Computed values

Task: estimate the GGA-PBE result for Cu1 Ge4 La2 Mn3 (P-4m2, tetragonal).
Answer: energy of formation -0.5 eV per atom

Task: estimate the MACE-MPA-0 (machine-learned potential) result for Sn2ZrTiO6 (Pmm2) (-3% uniaxial strain along [010]).
Answer: volume 15 Å³ per atom

Q: What does GGA-PBE give for ordered ZnSe$_{0.5}$Te$_{0.5}$ (P3m1, trigonal)?
A: The volume is 26 Å³ per atom.

Task: estimate the TASK result for Cd2 Mg1 S1 Te2 (Imm2, orthorhombic) (+3% biaxial strain in the (100) plane, other dimensions held).
Answer: calculated smallest direct gap 1.949 eV

Task: estimate the GGA-PBEsol result for a 2D sheet of Mg1 P2 S6 Sn1 (+0.8% biaxial strain in its plane).
Answer: electron affinity 3.9 eV

Task: estimate the r²SCAN result for a 2D sheet of Re1 S1 Te1.
Answer: density of states within about 0.2 eV of the Fermi level 0.922 states/eV per atom

Task: estimate the PBE+D4 result for selenium (Se) (P3$_{1}$21, trigonal).
Answer: shear modulus (Hill average) 21.23 GPa, Young's modulus (Hill average) 51.47 GPa, elastic constant C11 40.41 GPa, elastic constant C12 10.21 GPa and elastic constant C13 26.84 GPa
Experimentally, it has a shear modulus of 6.46 GPa (gray), a Young's modulus of 23.4 GPa (hexagonal, isotropic average of single-crystal elastic constants, ultrasonics), a C11 of 19.8 GPa (single crystal), a C12 of 7.1 GPa (hexagonal, single crystal, 300 K) and a C13 of 20.2 GPa (at room temperature, on a single crystal).

Q: What does HSE give for Sb2Se2Te (R-3m) (+2% biaxial strain in the (0001) plane)?
A: The calculated band gap is 0.4 eV.